* monoclinic ZrCo<sub>3</sub>Ge<sub>2</sub>Si<sub>2</sub> [Pm]: HSE06 (remark: doubtful: it relaxed to a cell whose proportions differ from the given one's by over 8%) elastic-constant Debye temperature T<sub>D</sub> 386.6 K
* rhombohedral LuOH [R-3m]: r2SCAN elastic-constant Debye temperature T<sub>D</sub> 378.9 K
* orthorhombic Ta<sub>3</sub>CaN [Cmcm]: PBEsol elastic-constant Debye temperature T<sub>D</sub> 313.2 K
* monoclinic LiLaAu<sub>2</sub>Zn<sub>2</sub> [C2/m]: r2SCAN elastic-constant Debye temperature T<sub>D</sub> 188.1 K
* NiAs-type SnAu: LDA elastic-constant Debye temperature T<sub>D</sub> 171.9 K
* orthorhombic PtZn<sub>7</sub>Ni [Fmm2]: r2SCAN elastic-constant Debye temperature T<sub>D</sub> 280.5 K
* orthorhombic PdPtSi<sub>2</sub> [Pmc2<sub>1</sub>]: HSE06 elastic-constant Debye temperature T<sub>D</sub> 369.9 K
* hexagonal VPdS<sub>2</sub> [P-6m2]: r2SCAN elastic-constant Debye temperature T<sub>D</sub> 410.1 K
* orthorhombic Pt<sub>5</sub>Al<sub>3</sub> [Cmmm]: PBEsol elastic-constant Debye temperature T<sub>D</sub> 321.7 K
* rhombohedral TlLaIn<sub>2</sub>Cl<sub>6</sub> [R3]: r2SCAN (remark: doubtful: it relaxed to a cell whose proportions differ from the given one's by over 8%) elastic-constant Debye temperature T<sub>D</sub> 81.12 K
* monoclinic CaOF [C2/m]: HSE06 elastic-constant Debye temperature T<sub>D</sub> 525.8 K
* monoclinic Mg<sub>2</sub>AgGaSeO<sub>3</sub> [Cm]: PBEsol elastic-constant Debye temperature T<sub>D</sub> 304.1 K
* monoclinic La<sub>4</sub>SnSbTe<sub>2</sub> [P2/m]: r2SCAN elastic-constant Debye temperature T<sub>D</sub> 222.5 K
* Cs2YScO4 [P-3m1]: r2SCAN elastic-constant Debye temperature T<sub>D</sub> 376.1 K
* orthorhombic Zr<sub>3</sub>AlTe [Cmcm]: r2SCAN elastic-constant Debye temperature T<sub>D</sub> 265.8 K
* tetragonal ZrPd<sub>2</sub>In [P4/mmm]: vdW-DF-cx elastic-constant Debye temperature T<sub>D</sub> 249.1 K [experiment: ZrPd2In (Heusler, Fm-3m): Debye temperature = 236 K (ceramic, calorimetric, specific heat)]
* Ca2MgO3 [Immm]: r2SCAN elastic-constant Debye temperature T<sub>D</sub> 718.8 K
* monoclinic LiCoFeO<sub>3</sub> [C2]: PET-OMat-S (machine-learned potential) elastic-constant Debye temperature T<sub>D</sub> 586.3 K
* orthorhombic In<sub>5</sub>GaP<sub>3</sub>Sb<sub>3</sub> [Pmm2]: SevenNet-l3i5 (machine-learned potential) elastic-constant Debye temperature T<sub>D</sub> 218.6 K
* orthorhombic CdH<sub>2</sub>F<sub>4</sub> [Fddd]: r2SCAN elastic-constant Debye temperature T<sub>D</sub> 352.4 K
* Sr2AsBr [R-3m]: BEEF-vdW elastic-constant Debye temperature T<sub>D</sub> 210.1 K
* Hf2WPt [P4/mmm]: PBEsol elastic-constant Debye temperature T<sub>D</sub> 262.9 K
* cubic TaCo [Pm-3m]: PBEsol (remark: not the ground state) elastic-constant Debye temperature T<sub>D</sub> 179.1 K
* L21 ZrCo<sub>2</sub>Ga: r2SCAN elastic-constant Debye temperature T<sub>D</sub> 428.6 K
* tetragonal ScSb<sub>2</sub> [P4/nmm]: PBEsol elastic-constant Debye temperature T<sub>D</sub> 237.2 K
* SrPdCl6 [R-3]: LDA elastic-constant Debye temperature T<sub>D</sub> 204.1 K
* Nb3Co4Ge4 [Immm], on the lattice of Hf3Co4Ge4: PBEsol elastic-constant Debye temperature T<sub>D</sub> 422.7 K
* tetragonal MgZrN<sub>2</sub> [I4<sub>1</sub>/amd]: r2SCAN elastic-constant Debye temperature T<sub>D</sub> 766.1 K
* TiNi2Au [P4/mmm]: r2SCAN elastic-constant Debye temperature T<sub>D</sub> 336.4 K
* tetragonal AuAlSnSe<sub>4</sub> [I-4]: PBEsol elastic-constant Debye temperature T<sub>D</sub> 182.9 K
* LaYAl2 [Amm2]: PET-OMat-S (machine-learned potential) elastic-constant Debye temperature T<sub>D</sub> 282.3 K
* monoclinic Rb<sub>2</sub>AsGeH [P2<sub>1</sub>/m]: SG4 elastic-constant Debye temperature T<sub>D</sub> 167.3 K